Calculated properties

| formula | space group | case | measured | functional | remark | result |
|---|---|---|---|---|---|---|
| 6H-CSi | - | neutral antisite C on the Si sublattice (C_Si) (site 1 of 3), 48-atom cell, C-rich | - | PBEsol | - | formation energy 3.24 eV |
| Al₆S₂SeTe₃ | - | two-dimensional crystal | - | r2SCAN | doubtful | EA 3.66 eV |
| PtRu₃ (100) | No. 44 | 8.1 Å film | - | r2SCAN | - | ⟨d_NN⟩ 2.576 Å; film thickness measured between the outermost atomic centers 6.891 Å; smallest interatomic separation 2.536 Å |
| BiTaS4 | Cm | - | - | PBE+D3(BJ) | - | Hill shear modulus 17.64 GPa; VRH Young's modulus 45.73 GPa; polycrystalline Poisson's ratio ν (Hill average) 0.296 |
| ordered ZnS₀.₈Se₀.₂ | No. 44 | - | - | PET-MAD-S 1.6 (machine-learned potential) | - | Hill shear modulus 33.43 GPa; VRH Young's modulus 86.86 GPa; maximum zone-centre phonon frequency ω_max of the modelled cell 332.1 cm-1; polycrystalline Poisson's ratio ν (Hill average) 0.299; isotropic aggregate V_P 5.153 km s⁻¹; polycrystalline transverse sound velocity 2.758 km s⁻¹ |
| epsilon-Cu₃Sn (100) | No. 59 | 6.3 Å film | - | PET-OMat-S (machine-learned potential) | - | surface energy per unit area 0.96 J/m^2 |
| 3C-GaP | - | neutral antisite Ga on the P sublattice (Ga_P), 32-atom cell, P-rich | - | MACE-MPA-0+D3(BJ) (machine-learned potential) | - | formation energy 2.42 eV |
| MgZn4O5 | I4/mmm | Ga substituting for Zn (site 2 of 2), 1 in 20 | Zn0.8Mg0.2O (alloy, wurtzite, P63mc): optical gap 3.75 eV (film, 300 K, nominal composition, Mg fraction 0.1725 by EDX, Tauc plot of absorption) | PBEsol | - | calculated largest E_g near the Fermi energy 1.104 eV; calculated energy gap between occupied and unoccupied states 0.000 eV |
| wurtzite AlSb (112̄0) | - | 6.5 Å film | - | r2SCAN | - | surface energy per unit area 0.62 J/m^2 |
| AlF3 | Pm-3m | - | AlF3 (R-3c): band gap 11.0 eV (approximate value) | HSE06@PBE | - | calculated band gap E_g 9.97 eV |
| IrO₄Rh | No. 65 | - | - | PBEsol | without LO-TO splitting | highest-frequency Γ mode without LO–TO splitting 758 cm-1 |
| NiAs-type CrSb (112̄0) | - | 6.0 Å film | - | revPBE | - | vacuum work function 4.21 eV |
| ordered Sb₂Se₁.₅S₀.₅Te | No. 6 | - | - | PBE+D3(BJ) | - | avg. distance from Se to its 3 NNs 2.815 Å; avg. distance from S to its 3 NNs 2.692 Å |
| AlAsBN (010) | No. 8 | 6.6 Å film | - | r2SCAN | doubtful: the cells may differ in a second way, such as a distortion that only some of them made, so their differences needn't come from the stated change | IP 5.17 eV |
| tetrataenite (FeNi) | - | - | Fe0.5Ni0.5 (alloy, Fm-3m): saturation moment per atom 1.65 μB (magnetisation) | PBEsol | - | net magnetic moment μ 1.60 μ_B/atom |
| C₄TaZr₃ | No. 166 | neutral antisite Zr on the Ta sublattice (Zr_Ta), 32-atom cell | - | PBEsol | - | electronic density of states near the Fermi level (within about 0.4 eV) 0.209 states/eV per atom |